Within vdW-DF-C09, C5H5Br2N (space group Pca21) (remark: doubtful: it relaxed to a cell whose proportions differ from the given one's by over 8%) is found to have a volume of 13 Å³/atom. Experimentally, it has a volume of 13.58 Å³/atom (297 K, diffraction).

Within GGA-PBEsol, NiCuGaAl intermetallic (space group F-43m) is found to have a bulk modulus of 154 GPa.

Within r2SCAN+rVV10, the cesium rubidium chromium fluoride Cs2RbCrF6 (space group Fm-3m) is found to have a magnetic moment of 0.3 μB/atom.

the zirconium nitride Zr4N3 (space group R3m) (+1.6% biaxial strain in the (0001) plane, other dimensions held) was studied in LAK (remark: doubtful: the average over energy may be far from the value at the Fermi level itself, and can even change the other way), where its density of states within about 0.2 eV of the Fermi level equals 0.658 states/eV per atom.

K2MgCl2I2 (space group I4/mmm) (at 0.5 GPa) was studied in GW (G0W0@PBEsol), where its computed band gap equals 6.0 eV.

Within r²SCAN, In3Ga2P2As3 (space group R3m) (remark: doubtful: the gap is so narrow that the bands may be inverted) is found to have an electron effective mass of 0.04 m_e.

NiAs-type AlAs (+2% biaxial strain in the (0001) plane) was studied in mBEEF, where its density of states within about 0.2 eV of the Fermi level equals 0.120 states/eV per atom, its energy relative to the unstrained cell equals 8.912 meV/atom and its mean in-plane stress, positive in tension equals 4.018 GPa.

V4Pd3Pt intermetallic (space group Fmm2) (on the lattice of Ti4Pd3Pt) was studied in AM05, where its computed band gap equals 0.0 eV.